DFT results

Calculations on Zn6S3Se2Te [R3m] with DFT-HSE06 yield a computed lowest direct band-gap energy E_dir of 1.256 eV.
As measured, unstrained CdS (P63mc) has a band gap of 2.4 eV (bulk). With DFT-PBEsol, we obtain for wurtzite cadmium sulfide [P6₃mc] (+0.5% uniaxial strain along [1-100]) a computed VBM–CBM gap of 1.07 eV.
Calculations on VTiO₄ [Pmc2₁] (+0.75% biaxial strain in the (001) plane) with DFT-PBEsol yield a magnetic moment of 0.16 Bohr magnetons per atom.
Calculations on ZnPt₂Sc [P4/mmm] with DFT-PBEsol yield a length of lattice vector a of 3.308 Å, a c of 5.709 Å, a density of 13.30 g/cc and a mean NN distance of 2.725 Å.
Calculations on NbScSr₂O₆ [P4/mbm] with vdW-DF2 (remark: doubtful: it includes the strain energy of another functional's geometry) yield a relative energy E_rel (reference: I4/m ordering) of 53.53 meV atom⁻¹.
Calculations on PdRaCl₆ [R3̄m] with DFT-HSE06 yield a formation energy from the elements of -1.24 eV per atom.
With DFT-PBEsol, we obtain for FeRuP₂ [P2₁/m] (+0.5% biaxial strain in the (001) plane) a largest Ru–ligand distance in the first coordination shell of 2.476 Å and a strain perpendicular to the (001) plane of -0.411 %.
Calculations on TaNbSn4 [I422] (+4.5% biaxial strain in the (110) plane) with HSE12s yield a density of states within about 0.2 eV of the Fermi energy of 0.480 states/eV per atom, a strain energy of 57.22 meV atom⁻¹ and an average in-plane stress (tensile positive) of 8.353 GPa.
With DFT-PBEsol, we obtain for Au2AlBSe4 [I-4] a formation energy from the elements of -0.18 eV per atom.
With r2SCAN+rVV10, we obtain for Ni₂RuTi₂Si₅ [I4mm] (I4mm order with 56% unlike pairs) a formation energy from the elements of -0.43 eV per atom.
Calculations on Zn₂Cd₃Se₃Te₂ [Cm] with evGW0@r2SCAN yield a computed VBM–CBM gap of 1.57 eV.
With DFT-PBEsol, we obtain for Hf3Zr2WN6 [P3m1] an atomic volume of 11.3 Å³ per atom.
With DFT-HSE06, we obtain for ZrCdSi₂O₇ [C2] a formation energy from the elements of -2.84 eV per atom.
With DFT-PBEsol, we obtain for MnPdCo₄ [Cm] (remark: doubtful) a density of 9.860 g/cc, a mean NN distance of 2.431 Å, a length of lattice vector a of 8.294 Å, a unit cell dimension b of 2.515 Å, a c of 7.065 Å and an angle between the a and c axes of the conventional cell of 114.9 °.
Calculations on TaTiPtAl3 [P-3m1] (P-3m1 order with 62% unlike pairs) with rSCAN (remark: doubtful: it includes the strain energy of another functional's geometry) yield a formation energy from the elements of -0.71 eV per atom.
With HISS, we obtain for ZrHfSc₆Mg₄ [I4/mmm] (-2% biaxial strain in the (001) plane) a computed VBM–CBM gap of 0.00 eV.
Calculations on Cd3CaO4 [Cmmm] (on the lattice of Sr3CaO4) with DFT-HSE06 yield a computed lowest direct band-gap energy E_dir of 0.912 eV.
Calculations on Sn₂TiS₃Se₃ [R3] with PET-OMat-S+D3(BJ) (machine-learned potential) yield an elastic stiffness constant C44 of 9.91 GPa and a polycrystalline Poisson's ratio ν (Hill average) of 0.285.
With DFT-r2SCAN, we obtain for AgCuCo₆ [Pmm2] a density of states within about 0.2 eV of the Fermi energy of 0.669 states/eV per atom, a near-EF spin polarization of -57.86 % and a highest spin moment of any atom of 2.041 Bohr magnetons.
With DFT-r2SCAN, we obtain for RuNb₅ [P4/mmm] (+2% biaxial strain in the (001) plane) a density of states within about 0.2 eV of the Fermi energy of 0.754 states/eV per atom, a strain energy of 13.91 meV atom⁻¹ and an average in-plane stress (tensile positive) of 6.566 GPa.
With DFT-r2SCAN, we obtain for VMnPt4Al2 [P4mm] (+1.5% shear strain between [100] and [001]) a magnetic moment of 0.00 Bohr magnetons per atom.
Measurements on FeCaO2 (P4/mmm) at ambient pressure find a volume of 12.69 Å³/atom (diffraction). With DFT-r2SCAN, we obtain for infinite-layer FeCaO₂ [P4/mmm] (at 4 GPa) an atomic volume of 11.5 Å³ per atom.
With DD-PBE0, we obtain for Ag3TlZrS4 [P-43m] (+1% biaxial strain in the (001) plane) a computed lowest direct band-gap energy E_dir of 3.641 eV.
In the lab, unstrained As2Se3 (amorphous) shows an optical gap of 1.76 eV (Tauc plot). With PBE0, we obtain for arsenic triselenide (As₂Se₃) [C2/m] (+2% uniaxial strain along [010]) a computed VBM–CBM gap of 1.56 eV.
With DFT (LDA), we obtain for Sn₂Ti₃Zr₃Ge [P6̄2m] (remark: doubtful: it includes the strain energy of another functional's geometry) a formation energy from the elements of -0.65 eV per atom.
With EAM (force field), we obtain for Al₄Pt₂WTi [Pmm2] a min. optical phonon freq. at Γ (imag. as negative) of 69.51 cm⁻¹.
Calculations on BiNa₂Cs [R3̄m] with rMGGAC yield a computed lowest direct band-gap energy E_dir of 0.908 eV.
With TM, we obtain for MgSc2Fe [P4/mmm] (-1% biaxial strain in the (001) plane) an atomic volume of 18.8 Å³ per atom.
Calculations on Sn₅AgCu₃ [I4̄m2] with SCAN (remark: doubtful) yield a density of states within about 0.2 eV of the Fermi energy of 0.337 states/eV per atom.
Calculations on CH₃GeNO [Pnma] with r2SCAN+D3(BJ) yield a hole effective mass (harmonic mean over directions) of 2.613 m₀.
With DFT-PBEsol, we obtain for In2Au4BiSb [Amm2] (+0.8% uniaxial strain along [010]) an atomic volume of 21.8 Å³ per atom.
As measured, Li3N (P6/mmm) has a volume of 11.36 Å³/atom (diffraction). Calculations on lithium nitride (Li₃N) [Pm3̄m] with DFT-r2SCAN yield an atomic volume of 14.4 Å³ per atom.